Calculated properties

- Co$_{4}$Pt$_{5}$Cu (space group P4/mmm, #123), +3% equibiaxial strain in (001): DFT (PBEsol) strain normal to the (001) plane -3.645 %
- CsKCa2P2 (space group P4mm): DFT (PBEsol) mean electron mass 0.29 electron masses
- ScMnGe (space group Pnma): vdW-DF-cx net moment 0.00 μB per atom
- SrAg6As2 (space group P4/mmm), at 3 GPa: DFT (r2SCAN) change in volume -3.560 %
- Li$_{3}$NbO$_{4}$ (space group I4/mmm, #139): hybrid DFT (HSE06) theoretical band gap 2.67 eV
- BaReF$_{6}$ (space group R$\bar{3}$m, #166): DFT (r2SCAN) volume 14.9 Å³ per atom
- SbTeSe3 (space group P21/m): PBEsol+D3 density of states within about 0.2 eV of the Fermi level 0.422 states/eV per atom
- SrCuO$_{2}$ (space group Cmmm, #65): hybrid DFT (HSE06) volume 13.3 Å³ per atom
- alpha-NbO$_{2}$, biaxially strained by +1% in the (001) plane, cell otherwise fixed: MACE-MPA-0 (machine-learned potential) energy relative to the unstrained cell 3.249 meV/atom, mean in-plane stress, positive in tension 4.153 GPa
- C$_{34}$H$_{20}$F$_{4}$O$_{2}$ (space group P$\bar{1}$, #2), external pressure of 3 GPa: PBEsol+D3(BJ) (remark: doubtful) mean electron mass 1.89 electron masses
- KAuS$_{2}$O$_{8}$ (space group P$\bar{1}$, #2): MACE-MPA-0 (machine-learned potential) volume 16.1 Å³ per atom [lab value: KAuS2O8 (C2/c): volume = 13.87 Å³/atom (diffraction)]
- Ca$_{2}$GeS$_{4}$ (space group P2$_{1}$/m, #11), under uniaxial strain of -1.2% in the [001] direction: DFT (PBEsol) energy relative to the unstrained cell 0.801 meV/atom, uniaxial stress, positive in tension -0.857 GPa
- TiCo$_{2}$Ni (space group I$\bar{4}$m2, #119): GAM (remark: doubtful) net moment 0.62 μB per atom
- FeOBr (space group P2/c, #13): rVV10 largest spin moment on one atom 3.454 μB
- GaIn$_{5}$As$_{3}$Sb$_{3}$ (space group Pmm2, #25), under uniaxial strain of +2.4% in the [100] direction: DFT (r2SCAN) lattice constant a 4.531 Å, lattice constant b 13.31 Å, lattice constant c 6.179 Å, density 5.500 g/cm³, mean distance to the nearest neighbour 2.655 Å, shortest distance from Sb to its first shell of neighbours 2.648 Å
- ordered Sn$_{0.5}$Si$_{6.5}$C (space group P$\bar{4}$2m, #111): DFT (PBEsol) bulk modulus 103 GPa
- BaRu$_{3}$Cu$_{2}$ (space group P6/mmm, #191): DFT (r2SCAN) theoretical band gap 0.00 eV
- CaCoGe (space group P4/nmm): HSE12s theoretical band gap 0.00 eV
- C$_{32}$H$_{34}$N$_{2}$O$_{2}$S$_{2}$ (space group P$\bar{1}$, #2): r2SCAN+rVV10 volume 8.9 Å³ per atom [lab value: volume = 9.44 Å³/atom (173 K, diffraction)]
- MgHg$_{5}$S$_{3}$Te$_{3}$ (space group P3m1, #156): MACE-MPA-0 (machine-learned potential) energy of formation -0.28 eV per atom
- Cr$_{2}$Nb$_{2}$C$_{3}$ (space group C2/m, #12): BLYP density of states within about 0.2 eV of the Fermi level 0.546 states/eV per atom
- Ca$_{2}$OsBiO$_{6}$ (space group R$\bar{3}$, #148), -1% equibiaxial strain in (0001): optB88-vdW largest spin moment on one atom 1.790 μB
- MnAlB (space group C2/m, #12), +3.6% equibiaxial strain in (001): HISS theoretical band gap 0.56 eV
- ZrTa$_{3}$Si$_{3}$Ge (space group Pm, #6): DFT (r2SCAN) mean distance from the Ta site to its 7 nearest neighbours 2.678 Å
- Ta3Ti2W3 (space group Immm), +1.6% uniaxial strain along [001], other dimensions held: HISS density of states within about 0.2 eV of the Fermi level 0.668 states/eV per atom, energy relative to the unstrained cell 4.481 meV/atom, uniaxial stress, positive in tension 4.792 GPa
- ordered In$_{0.6}$Ga$_{0.4}$N (space group I$\bar{4}$m2, #119): DFT (r2SCAN) elastic constant C13 131.4 GPa, elastic constant C33 219.2 GPa, elastic constant C44 99.38 GPa, Poisson's ratio (Hill average) 0.304, Vickers hardness (empirical estimate) 10.83 GPa, longitudinal speed of sound in a polycrystal 6.188 km/s
- orthorhombic HgO: r2SCAN+D4 volume 16.3 Å³ per atom [lab value: volume = 16.07 Å³/atom (diffraction)]
- Ba$_{3}$SrNb$_{2}$O$_{9}$ (space group P$\bar{3}$m1, #164), under uniaxial strain of -1.2% in the [11$\bar{2}$0] direction: DFT (r2SCAN) (remark: doubtful) hole mass (harmonic mean over directions) 1.852 m_e
- Y4BiSb3 (space group Cmmm): MACE-MPA-0 (machine-learned potential) shear modulus (Hill average) 33.69 GPa, Young's modulus (Hill average) 84.30 GPa, Poisson's ratio (Hill average) 0.251, longitudinal speed of sound in a polycrystal 4.004 km/s, transverse speed of sound in a polycrystal 2.308 km/s, elastic Debye temperature 244.2 K
- SrZnIn (space group C2/m, #12), lattice fixed to that of CaZnIn: SOGGA density of states within about 0.2 eV of the Fermi level 0.464 states/eV per atom
- Ti$_{2}$MoCu (space group Fm$\bar{3}$m, #225): EAM (force field) shear modulus (Hill average) 48.90 GPa, Young's modulus (Hill average) 129.8 GPa, elastic constant C11 157.9 GPa, elastic constant C12 108.2 GPa, elastic constant C44 76.75 GPa, Poisson's ratio (Hill average) 0.327
- Hf3NbC2Si2 (space group P-6m2): EV93 reflectance at 589 nm 50.64 %, refractive index at 589 nm 3.417, extinction coefficient at 589 nm 2.860, refractive index at 193 nm 2.063, extinction coefficient at 193 nm 2.292